{"formula": "IrV2C", "sg": "R3m", "case": "uniaxial strain ε = +1% along [11-20]", "xc": "r2SCAN meta-GGA", "remark": "without LO-TO splitting", "ω_max(Γ) [1/cm]": 735}
{"formula": "MoWTa2P4", "sg": "P-6m2", "xc": "GGA-PBEsol", "E_f [eV/atom]": -0.81}
{"formula": "AsSe5F", "sg": "P1", "xc": "r2SCAN+D3(BJ)", "remark": "doubtful", "mean high-frequency relative permittivity": 7.122, "long-wavelength index of refraction (isotropic average)": 2.669}
{"formula": "BaNbP2O8", "sg": "C2/m", "case": "+2.25% uniaxial strain along [100]", "xc": "r2SCAN meta-GGA", "maximum distance from P to its first-shell neighbors [Å]": 1.551, "average strain perpendicular to the loading direction [%]": -0.373}
{"formula": "Na2K4AsP", "sg": "P-6m2", "xc": "GGA-PBEsol", "frequency of the lowest Γ-point optical mode (negative values denote imaginary frequencies) [1/cm]": 61.15}
{"formula": "ZnLi2Br3Cl", "sg": "Cm", "xc": "SG4", "ε(0)": 5.2}
{"formula": "GaCdCuS3", "sg": "Cm", "xc": "GGA-PBEsol", "volume per atom [Å³ per atom]": 20.2}
{"formula": "LiTa2", "sg": "P21/m", "case": "at 5 GPa", "xc": "CHGNet 0.3.0 (machine-learned potential)", "remark": "doubtful: it relaxed to a cell whose proportions differ from the given one's by over 8%; without LO-TO splitting", "ω_max(Γ) [1/cm]": 406}
{"formula": "Al4ZnTi5", "sg": "P4/mmm", "xc": "GGA-PBEsol", "remark": "without LO-TO splitting", "ω_max(Γ) [1/cm]": 315}
{"formula": "Al4NiAg3", "sg": "P4/mmm", "xc": "MACE-MPA-0 (machine-learned potential)", "frequency of the lowest Γ-point optical mode (negative values denote imaginary frequencies) [1/cm]": 31.54}
{"formula": "CaC2N2Se2", "sg": "C2/c", "case": "+3.6% uniaxial strain along [010], other dimensions held", "xc": "r2SCAN0", "calculated Eg^dir [eV]": 5.138}
{"formula": "hexagonal perovskite NiBaO3", "xc": "optB86b-vdW", "volume per atom [Å³ per atom]": 13.1, "observed": "volume 13.20 Å³/atom (diffraction)"}
{"formula": "cubic RhSi", "sg": "P213", "xc": "LDA (VWN)", "calculated band gap [eV]": 0.00}
{"formula": "ordered chalcopyrite SnZnP2", "case": "+1% (001) biaxial strain", "xc": "PET-OMat-S+D3(BJ) (machine-learned potential)", "elastic strain energy [meV/atom]": 1.391, "mean biaxial stress (tension positive) [GPa]": 0.992}
{"formula": "GaInMg4Sb2N8", "sg": "Pm", "xc": "GGA-PBEsol", "mh* (harmonic average over directions) [m₀]": 0.474, "Hill-averaged shear modulus GH [GPa]": 63.02, "Hill-averaged Young's modulus [GPa]": 162.9, "max. Γ phonon freq. (computed cell) [1/cm]": 704.3, "enthalpy of mixing ΔH_mix from the Pmn21 end members Mg2InSbN4 and Mg2GaSbN4 [meV/atom]": 7.588, "isotropic Poisson ratio (VRH)": 0.293}
{"formula": "hcp Au", "sg": "P63/mmc", "xc": "HSE12s", "volume per atom [Å³ per atom]": 17.7, "observed": "volume 17.77 Å³/atom (diffraction)"}
{"formula": "VMo3Ta2C3", "sg": "P3m1", "case": "keeping the Ta2Nb3VC3 lattice", "xc": "r2SCAN meta-GGA", "phonon-induced electrical resistivity parallel to the basal plane at 300 K [μΩ·cm]": 34.01, "phonon resistivity ρph parallel to c at T = 300 K [μΩ·cm]": 55.59, "λe-ph": 0.471, "electron mean free path λ (300 K) [nm]": 3.919}
{"formula": "diamond-cubic Ge", "xc": "PBEsol+SOC", "volume per atom [Å³ per atom]": 23.2, "observed": "volume 22.64 Å³/atom (298 K, diffraction)"}
{"formula": "Ni3IrLu2", "sg": "R-3m", "case": "keeping the Sc2IrNi3 lattice", "xc": "SevenNet-0 (machine-learned potential)", "frequency of the lowest Γ-point optical mode (negative values denote imaginary frequencies) [1/cm]": 62.37}
{"formula": "NiCrBaAs2", "sg": "I-4m2", "case": "at 12 GPa", "xc": "vdW-DF-cx", "net spin moment [Bohr magnetons per atom]": 0.37}
{"formula": "Cs5ClI4", "sg": "Immm", "xc": "GGA-PBEsol", "Hill-averaged shear modulus GH [GPa]": 4.76, "Hill-averaged Young's modulus [GPa]": 12.39, "isotropic Poisson ratio (VRH)": 0.301, "polycrystalline P-wave velocity [km/s]": 2.096, "polycrystalline transverse sound velocity [km/s]": 1.118}
{"formula": "ZnNa4As2", "sg": "R-3m", "xc": "r2SCAN meta-GGA", "E_f [eV/atom]": -0.55}
{"formula": "Al2ZnO4 spinel", "sg": "Fd-3m", "case": "-1.5% (001) biaxial strain", "xc": "GGA-PBEsol", "remark": "without LO-TO splitting", "ω_max(Γ) [1/cm]": 767, "observed": "unstrained Al2ZnO4 (Fd-3m): highest zone-centre phonon 758 cm⁻¹ (single crystal, Raman)"}
{"formula": "Ti4S5Se3", "sg": "Pm", "xc": "r2SCAN+rVV10", "volume per atom [Å³ per atom]": 20.4}